Comparing methods with experiment: C33

CTGS (Ca3Ga3TaSi2O14)
- calculated, DFT (r2SCAN): 230 GPa
- calculated, DFT (PBEsol): 221 GPa
- calculated, DFT (LDA): 239 GPa
- expt.: 218.3 GPa (4.2 K, ultrasonic pulse-echo)

η-MgZn2 (P63/mmc)
- calculated, DFT (r2SCAN): 155 GPa
- expt.: 126.4 GPa (single crystal, single-crystal measurement)

gray As (R-3m)
- calculated, DFT (PBEsol): 57.56 GPa
- calculated, DFT (PBE): 25.57 GPa
- calculated, DFT (LDA): 71.28 GPa
- expt.: 59.1 GPa (α-As)
- expt.: 58.7 GPa (trigonal, single crystal, 298 K)
- expt.: 59.11 GPa (295 K, quoted from Pace et al.)

trigonal Se (P3221)
- calculated, DFT (LDA): 116.4 GPa
- calculated, DFT (PBE): 70.62 GPa
- calculated, DFT (r2SCAN): 81.06 GPa
- expt.: 74.1 GPa (hexagonal, single crystal, 300 K)

alpha2-Ti3Al
- calculated, PET-OMAD-S (machine-learned potential): 189 GPa
- calculated, DFT (PBEsol): 242.7 GPa
- calculated, DFT (r2SCAN): 245.2 GPa
- expt.: 225.1 GPa (single crystal, rectangular parallelepiped resonance)

C40 TaSi2 (P6222)
- calculated, DFT (PBEsol): 488.3 GPa
- calculated, DFT (r2SCAN): 493 GPa
- calculated, PET-OMAD-S (machine-learned potential): 391.1 GPa
- expt.: 476.7 GPa (at room temperature, by resonant ultrasound spectroscopy)
- expt.: 467.7 GPa (resonant ultrasound spectroscopy)

wurtzite BeO (P63mc)
- calculated, DFT (LDA): 506 GPa
- calculated, hybrid DFT (HSE06): 502 GPa
- calculated, DFT (PBEsol): 474.3 GPa
- expt.: 491.6 GPa (wurtzite, 298 K, ultrasonic)
- expt.: 494 GPa (bromellite, 298 K)

Li3N (P6/mmm)
- calculated, DFT (PBE): 145.6 GPa
- calculated, DFT (r2SCAN): 152 GPa
- calculated, PET-OMAD-S+D3(BJ) (machine-learned potential): 148.9 GPa
- expt.: 118 GPa (acoustic slopes of measured phonon dispersion curves)

wurtzite GaN (P63mc)
- calculated, hybrid DFT (HSE06): 396.3 GPa
- calculated, DFT (LDA): 403.3 GPa
- calculated, PBE0: 403 GPa
- expt.: 398 GPa (wurtzite, single crystal, bulk)
- expt.: 390 GPa (wurtzite, 298 K)
- expt.: 387 GPa (wurtzite, 300 K)

rhombohedral Bi2Te3 (R-3m)
- calculated, PBE0: 13.2 GPa
- calculated, DFT (PBE): 9.2 GPa
- calculated, HSEsol: 29.3 GPa
- expt.: 52 GPa (Brillouin scattering near the c axis)

Mo5SiB2 (I4/mcm)
- calculated, DFT (r2SCAN): 422 GPa
- expt.: 415 GPa (single crystal)

hematite (Fe2O3)
- calculated, DFT (PBE): 261 GPa
- calculated, DFT (LDA): 424 GPa
- calculated, DFT (PBEsol): 276 GPa
- expt.: 299.2 GPa (single crystal, 298 K, ultrasonic)

akimotoite (MgSiO3)
- calculated, PBE0: 375 GPa
- calculated, DFT (r2SCAN): 377 GPa
- calculated, LAK: 387 GPa
- expt.: 382 GPa (ilmenite, single crystal)

stage-1 LiC6
- calculated, DFT (r2SCAN): 74.7 GPa
- expt.: 88.6 GPa (stage 1, inelastic neutron scattering)
- expt.: 79 GPa

Mn3Sn (P63/mmc)
- calculated, DFT (PBE): 217 GPa
- calculated, DFT (r2SCAN): 152 GPa
- calculated, DFT (LDA): 364 GPa
- expt.: 165.3 GPa (hexagonal kagome, antiferromagnetic, single crystal, 300 K, resonant ultrasound spectroscopy)

K3NaCr2O8 (P-3m1)
- calculated, DFT (r2SCAN): 82.8 GPa
- expt.: 64.4 GPa (295 K, ultrasonic pulse-echo)